Calculated properties

formula & space group & system & functional & remark & result & expt. \\
\hline
ZnSb2Te & R3m, #160 & - & HSE06+D3(BJ) & - & average volume per atom 29 Å³/atom & - \\
WIr4Al5 & P4/mmm, #123 & - & hybrid DFT (HSE06) & - & E_form -0.9 eV atom⁻¹ & - \\
Ti2MoRu & Fm-3m, #225 & - & DFT (r2SCAN) & - & computed E_gap 0.0 eV & - \\
Pb2CdSnTe4 & R-3m, #166 & - & DFT (r2SCAN) & - & E_form -0.4 eV atom⁻¹ & - \\
cubic titanium disulfide & - & - & DFT-LDA & without LO-TO splitting & ω_max(Γ) 393 1/cm & - \\
AuGaSn & F-43m, #216 & - & DFT (PBEsol) & - & lowest Γ-point phonon frequency excluding acoustic modes (imaginary reported as negative) 117.9 1/cm; electron-phonon coupling constant λ 0.612; electron mean free path at 300 K 8.303 nm & - \\
BaSr4N2Se2 & C2/m, #12 & - & DFT (PBEsol) & - & bulk modulus K 46 GPa & - \\
Ba2YO3F & P4/nmm & - & SOGGA & - & E_form -3.2 eV atom⁻¹ & - \\
SbTe3 & P4/mmm, #123 & - & hybrid DFT (HSE06) & - & computed E_gap 0.0 eV & - \\
hexagonal-diamond germanium & - & +2.4% biaxial strain in the (0001) plane, other dimensions held & DFT (PBEsol) & - & E_strained − E_unstrained 13.04 meV atom⁻¹; mean in-plane stress (negative in compression) 3.599 GPa & - \\
IrAl5 & Pmmm, #47 & +1.6% biaxial strain in the (010) plane & hybrid DFT (HSE06) & without LO-TO splitting & ω_max(Γ) 399 1/cm & - \\
CaCd2P2 & P-3m1 & - & DFT (PBEsol) & - & average volume per atom 22 Å³/atom & volume 22.28 Å³/atom (diffraction) \\